orthorhombic SrCa5SnGeO2 (Amm2)
functional: SevenNet-0 (machine-learned potential)
average volume per atom: 22.9 Å3/atom

AlInO3 (P63/mmc)
functional: MACE-MPA-0 (machine-learned potential)
average volume per atom: 11.2 Å3/atom

monoclinic tellurium (C2)
functional: DFT (LDA)
average volume per atom: 32.1 Å3/atom
lab value: Te (P3121): volume = 34.00 Å³/atom (diffraction)

monoclinic HfCoNiSi2 (C2/m)
functional: DFT (LDA)
average volume per atom: 12.8 Å3/atom

ilmenite-type MgGeO3 (R-3)
functional: DFT-PBE
remark: doubtful: the cell isn't fully relaxed
average volume per atom: 10.3 Å3/atom
lab value: volume = 9.67 Å³/atom (diffraction)

monoclinic HfSeTe (Cm)
functional: PBE+D3(BJ)
average volume per atom: 26.7 Å3/atom

trigonal TaNbC (P3m1)
functional: DFT-PBEsol
average volume per atom: 13.7 Å3/atom

hexagonal Mn3Pt (P63/mmc)
functional: PET-OMat-S (machine-learned potential)
average volume per atom: 12.1 Å3/atom
lab value: Mn3Pt (Pm-3m): volume = 14.08 Å³/atom (diffraction)

triclinic Zn6STe5 (P1)
functional: DFT-PBEsol
average volume per atom: 26.3 Å3/atom

wurtzite magnesium telluride
functional: DFT-PBE
average volume per atom: 34.5 Å3/atom
lab value: volume = 33.00 Å³/atom (diffraction)

tetragonal Cs2PbSnBr4Cl2 (I4/mmm)
functional: DFT-r2SCAN
average volume per atom: 38.9 Å3/atom

perovskite cesium cadmium fluoride
functional: DFT-r2SCAN
average volume per atom: 18.1 Å3/atom

HfTiGe2Si2 (F222)
functional: DFT-PBEsol
average volume per atom: 15.7 Å3/atom

ZrTiGe2Si2 (F222)
functional: DFT (LDA)
average volume per atom: 15.5 Å3/atom

orthorhombic LiAgSnSbAs (Pmm2)
functional: DFT-PBE
average volume per atom: 26.0 Å3/atom

hexagonal FeTaN2 (P-6m2)
functional: MACE-MPA-0 (machine-learned potential)
average volume per atom: 10.4 Å3/atom

Ni6AlSi (P4/mmm)
functional: PET-OMat-S (machine-learned potential)
average volume per atom: 11.0 Å3/atom

monoclinic yttrium niobate (P2/c)
functional: MACE-MPA-0+D3(BJ) (machine-learned potential)
average volume per atom: 12.5 Å3/atom
lab value: YNbO4 (C2/c): volume = 12.36 Å³/atom (diffraction)

AlTaO4 (Pbcn)
functional: DFT-PBEsol
average volume per atom: 10.0 Å3/atom
lab value: volume = 10.06 Å³/atom (diffraction)

Ac2O2BrCl (P4mm)
functional: MACE-MPA-0+D3(BJ) (machine-learned potential)
average volume per atom: 21.2 Å3/atom

cubic CrMo (Pm-3m)
functional: WC
remark: doubtful
average volume per atom: 13.3 Å3/atom

hexagonal MnCo (P-6m2)
functional: PET-OMat-S (machine-learned potential)
average volume per atom: 10.4 Å3/atom

InAlPAs (P3m1)
functional: SevenNet-0 (machine-learned potential)
average volume per atom: 24.8 Å3/atom

tetragonal SrTiO3 (I4/mcm)
functional: DFT-PBE
average volume per atom: 12.2 Å3/atom
lab value: volume = 11.84 Å³/atom (diffraction)

YAl4 (Imma)
functional: DFT-r2SCAN
average volume per atom: 18.9 Å3/atom

monoclinic RuCoGeSi (P21)
functional: DFT-PBEsol
average volume per atom: 12.5 Å3/atom

monoclinic VTaTe4 (P2/m)
functional: PBE+D3(BJ)
average volume per atom: 24.7 Å3/atom

rhombohedral Ta2BP (R-3m)
functional: DFT-PBEsol
average volume per atom: 13.9 Å3/atom

cubic AgW (Pm-3m)
functional: vdW-DF-cx
average volume per atom: 16.2 Å3/atom

R-manganese dioxide
functional: PET-OMat-S (machine-learned potential)
remark: not the ground state
average volume per atom: 10.6 Å3/atom
lab value: volume = 9.85 Å³/atom (diffraction)

monoclinic Bi4O4I3Br (Pm)
functional: DFT-PBEsol
average volume per atom: 24.1 Å3/atom

monoclinic copper indium telluride (C2/m)
functional: PET-OMAD-S (machine-learned potential)
average volume per atom: 23.9 Å3/atom
lab value: CuInTe2 (I-42d): volume = 29.33 Å³/atom (diffraction)